compound & symmetry & experimental value & functional & result \\
\hline
orthorhombic CaCuMg14O16 & Pmmm, #47 & - & r²SCAN+U & closest Mg–O contact distance 2.00 Å; closest Cu–O contact distance 2.04 Å; closest Ca–O contact distance 2.14 Å \\
Pd7Pt3 & C2/m & - & DFT-r2SCAN & stiffness matrix element C46 0.6 GPa \\
orthorhombic Sr2SnGe2 & Cmmm, #65 & - & DFT-r2SCAN & germanium electric field gradient (Vzz) -8.91 ×10²¹ V/m²; asymmetry parameter of the electric field gradient at Ge 0.28; Ge NQCC (absolute value) 42.2 MHz; highest-frequency Ge NQR line 6.99 MHz \\
triclinic TlPbMnCl6 & P1, #1 & - & r²SCAN+U+rVV10 & Curie temperature 7.5 K; mean-field ordering temperature 13 K; Curie–Weiss temperature 13 K; energy width of the spin-wave spectrum 3.9 meV; Dsw 6.4 meV Å²; exchange stiffness A 0.04 pJ/m \\
cubic CoGa4 & Im-3m, #229 & - & DFT-r2SCAN & enthalpy of formation -0.08 eV/atom \\
monoclinic Na2Ge3P3 & C2/m, #12 & - & DFT-HSE06 & calculated band gap 1.73 eV \\
tetragonal YTiRu2 & P4/mmm, #123 & - & DFT-r2SCAN & bare Drude plasma energy 5.71 eV; lowest of the three principal unscreened plasma energies 5.49 eV; lowest bulk plasmon energy 11.36 eV; solar absorptivity of the opaque material 43 %; visible light transmittance of a 10 nm film 16 %; hyperbolic window width 0.00 eV \\
NaCl-type gadolinium mononitride & - & GdN (Fm-3m): band gap 0.95 eV (film, 95 nm, optical absorption) & DFT-HSE06 & calculated band gap 0.00 eV \\